Bi2S3 (space group R-3m) by HSE06+D3 -> computed lowest direct bandgap 1.11 eV, D_calc 6.90 g/cc, formation energy ΔEcp relative to the most competing phases 49 meV/atom; vs lab value: Bi2S3 (Pnma): smallest direct gap 1.7 eV (electrodeposited film); Bi2S3 (bismuthinite, Pnma): density 6.643 g/cm³ (native mineral, specific gravity)
KCaYSe3 (space group P2_1/m) by DFT-HSE06 -> computed lowest direct bandgap 2.76 eV
KCuAlF6 (space group P4mm) by DFT-r2SCAN -> computed lowest direct bandgap 1.33 eV
RbMgAuS2 (space group Cmme) by HSEsol -> computed lowest direct bandgap 2.93 eV, D_calc 4.89 g/cc, formation energy ΔEcp relative to the most competing phases 17 meV/atom
K2Zr(BO3)2 (space group R-3m) by DFT-HSE06 -> computed lowest direct bandgap 5.31 eV
MgHf2N2Se2 (space group R-3m) by DFT-PBE -> computed lowest direct bandgap 2.25 eV
RbLuHfO4 (space group P2/m) by HSEsol -> computed lowest direct bandgap 5.21 eV, D_calc 8.66 g/cc
Cr2ReO6 (space group P4_2/mnm) by DFT-PBE -> computed lowest direct bandgap 0.27 eV
RbBiAl2O6 (space group C2/m) by DFT-HSE06 -> computed lowest direct bandgap 4.23 eV
Cs2AgCl4 (space group P4/mmm) by HSEsol -> computed lowest direct bandgap 1.72 eV, D_calc 3.27 g/cc, formation energy ΔEcp relative to the most competing phases 9 meV/atom
sodium wolframate (space group Fddd) by DFT-HSE06 -> computed lowest direct bandgap 5.98 eV
Ba2SrTeO6 (space group R-3) by DFT-r2SCAN -> computed lowest direct bandgap 4.38 eV
GdBiO3 (space group P3m1) by DFT-r2SCAN -> computed lowest direct bandgap 3.16 eV; vs lab value: GdBiO3 (fluorite-type cubic, Fm-3m): band gap 2.25 eV (powder, UV-Vis diffuse reflectance)
BiThTiTaO8 (space group I-4) by DFT-HSE06 -> computed lowest direct bandgap 4.94 eV, computed band gap in the presence of spin-orbit coupling 4.29 eV, D_calc 8.40 g/cc, formation energy ΔEcp relative to the most competing phases 62 meV/atom
NaLi4Cl5 (space group C2/m) by DFT-HSE06 -> computed lowest direct bandgap 7.38 eV
NaMn4AsTe3 (space group P4mm) by DFT-HSE06 -> computed lowest direct bandgap 1.91 eV